Tc4Co11Ge5 in R-3m by r2SCAN => average volume per atom 12.3 Å3/atom
Ir2Si3 in R-3c by r2SCAN => average volume per atom 16.6 Å3/atom
half-Heusler ZrPdSn by r2SCANh => average volume per atom 21.3 Å3/atom [experiment: volume = 21.05 Å³/atom (diffraction)]
Mn3Se2S4 in P21/c by r2SCAN => average volume per atom 19.7 Å3/atom
GeMoO2 in P2/c by r2SCAN+U => average volume per atom 13.5 Å3/atom
CaFeOSe in Cmc21 by r2SCAN => average volume per atom 18.8 Å3/atom
Sc6SbSe4 in Cmcm by r2SCAN => average volume per atom 21.4 Å3/atom
lithium hexahydridoplatinate(IV) in Fm-3m by r2SCAN => average volume per atom 8.3 Å3/atom
SrNi2P4 in Fddd by r2SCAN => average volume per atom 16.7 Å3/atom
Mn2Al3 in P4132 by r2SCAN => average volume per atom 14.0 Å3/atom
AgCdGaTe3 in I-42d by r2SCAN+rVV10 => average volume per atom 31.6 Å3/atom
Sr2CdTeO6 in C2/m by r2SCAN => average volume per atom 13.8 Å3/atom
Li4SeO5 in C2/c by HSE06 => average volume per atom 9.6 Å3/atom
calcium metatantalate in Pbcn by HSE06 => average volume per atom 12.7 Å3/atom [experiment: CaTa2O6 (Pnma): volume = 12.41 Å³/atom (diffraction)]
iron diboride in Pnma by PBEsol => average volume per atom 7.0 Å3/atom [experiment: FeB2 (P6/mmm): volume = 8.12 Å³/atom (diffraction)]
zinc-blende ZnSe in F-43m by r2SCAN => average volume per atom 22.7 Å3/atom [experiment: volume = 22.55 Å³/atom (diffraction)]
rock-salt indium(III) phosphide in Fm-3m by r2SCAN => average volume per atom 20.7 Å3/atom [experiment: InP (F-43m): volume = 25.41 Å³/atom (diffraction)]
CuAl8 in I4/mmm by r2SCAN => average volume per atom 15.4 Å3/atom
magnesium hexafluorogermanate in R-3 by r2SCAN => average volume per atom 11.9 Å3/atom
Cd2SnO4 in Pbam by r2SCAN => average volume per atom 12.7 Å3/atom [experiment: volume = 12.51 Å³/atom (diffraction)]
AgVTeO6 in P-31c by r2SCAN+U => average volume per atom 12.6 Å3/atom
Bi2Ge3Se6 in R3m by vdW-DF-cx => average volume per atom 24.9 Å3/atom
ZnW2O6 in Pmn21 by r2SCAN+U => average volume per atom 11.6 Å3/atom
O3-type sodium chromium disulfide in R-3m by r2SCAN => average volume per atom 17.9 Å3/atom [experiment: volume = 17.67 Å³/atom (4 K, diffraction)]
SrV4O8 in C2/m by HSE06 => average volume per atom 13.6 Å3/atom
CaSb2F8 in P1 by r2SCAN+rVV10 => average volume per atom 14.2 Å3/atom
CoTa3S6 in P6322 by r2SCAN => average volume per atom 17.4 Å3/atom
BaFe2P2 in I4/mmm, no spin by r2SCAN => average volume per atom 17.7 Å3/atom [experiment: BaFe2P2 (I4/mmm): volume = 18.35 Å³/atom (diffraction)]
Rh2FeSn in I4/mmm by r2SCAN => average volume per atom 14.9 Å3/atom
melilite-type Ba2CoGe2O7 by r2SCAN+U => average volume per atom 16.4 Å3/atom [experiment: volume = 16.32 Å³/atom (300 K, diffraction)]
CrZr3S6 in R-3 by r2SCAN => average volume per atom 20.5 Å3/atom
Ti8GeSi7 in P-1 by r2SCAN => average volume per atom 14.9 Å3/atom